DFT-PBEsol gives ordered In0.5Ga0.5P (space group Cmmm, No. 65) (superlattice with 1/1 periodicity) a mean atomic volume of 23.9 Å^3/atom.
EAM (force field) gives AgAuPt6 (space group P4/mmm, No. 123) (superlattice with 3/3 periodicity) a mean atomic volume of 15.3 Å^3/atom.
DFT (LDA) predicts that BaPdRuSi2 (space group I-4m2, No. 119) has a mean atomic volume of 19.5 Å^3/atom.
BLYP predicts that Ca2ZrSiO6 (space group P4/mmm) (2 + 2 superlattice) has a mean atomic volume of 12.3 Å^3/atom.
hybrid DFT (HSE06) predicts that BaGe2PtSn (space group I4mm, No. 107) has a mean atomic volume of 23.3 Å^3/atom.
DFT (r2SCAN) predicts that B19 IrW has a mean atomic volume of 15.0 Å^3/atom. In the lab, it shows a volume of 14.78 Å³/atom (diffraction).
DFT-PBEsol predicts that CoIrSi3V (space group R3m, No. 160) (superlattice with 1/1 periodicity) has a mean atomic volume of 14.1 Å^3/atom.
r²SCAN+rVV10 predicts that Ni4RhTi (space group F-43m, No. 216) has a mean atomic volume of 11.7 Å^3/atom.
DFT (LDA) predicts that In2Ga2AsPSb2 (space group P2) (1 + 1 superlattice) has a mean atomic volume of 26.8 Å^3/atom.
PET-OMat-S (machine-learned potential) predicts that B4 magnesium sulfide has a mean atomic volume of 23.1 Å^3/atom. Measurements on MgS (Fm-3m) find a volume of 17.61 Å³/atom (diffraction).
DFT-PBEsol predicts that titanium disulfide (TiS2) (space group I-42d, No. 122) has a mean atomic volume of 24.1 Å^3/atom. When TiS2 (C2/m) is measured, the volume is 39.12 Å³/atom (diffraction).
PET-OMAD-S (machine-learned potential) gives CHf6N (space group P312, No. 149) a mean atomic volume of 17.2 Å^3/atom.
DFT (r2SCAN) gives Ge3Pt4SiZr4 (space group Pm, No. 6) a mean atomic volume of 16.9 Å^3/atom.
GFN1-xTB (tight binding) predicts that Nb2Se3 (space group P21/m) has a mean atomic volume of 18.1 Å^3/atom. When it is measured, the volume is 20.02 Å³/atom (diffraction).
DFT (LDA) gives Ni2PdPtSi2 (space group P4mm, No. 99) (superlattice with 1/1 periodicity) a mean atomic volume of 12.2 Å^3/atom.
DFT (r2SCAN) predicts that AgGa3P2Se2 (space group P-4m2, No. 115) has a mean atomic volume of 22.5 Å^3/atom.
DFT (r2SCAN) predicts that SrCaAu2Bi2 (space group P3m1) (2 + 2 superlattice) has a mean atomic volume of 28.0 Å^3/atom.
MACE-MPA-0 (machine-learned potential) gives HfNi4Si4Zr (space group Cmmm, No. 65) (superlattice with 1/1 periodicity) a mean atomic volume of 13.7 Å^3/atom.
DFT-PBEsol gives AuCuLa2Pt2Zn4 (space group P-4m2, No. 115) (superlattice with 1/1 periodicity) a mean atomic volume of 18.9 Å^3/atom.
rev-vdW-DF2 gives Sn2Ge2SSe3 (space group Pm) (2 + 2 superlattice) a mean atomic volume of 25.0 Å^3/atom.
DFT-PBEsol gives cupric oxide (CuO) (space group P42/mmc, No. 131) a mean atomic volume of 10.7 Å^3/atom. Experimentally, CuO (C2/c) has a volume of 10.11 Å³/atom (diffraction).
DFT-PBEsol predicts that ramsdellite TiO2 (space group Pnma) has a mean atomic volume of 11.2 Å^3/atom. Measurements on it find a volume of 11.43 Å³/atom (diffraction).
HSE03 predicts that Ni3Cd (space group P63/mmc) (remark: doubtful) has a mean atomic volume of 13.3 Å^3/atom.
DFT-PBEsol gives AuCuRh2Ta2 (space group P4mm, No. 99) (superlattice with 2/2 periodicity) a mean atomic volume of 15.2 Å^3/atom.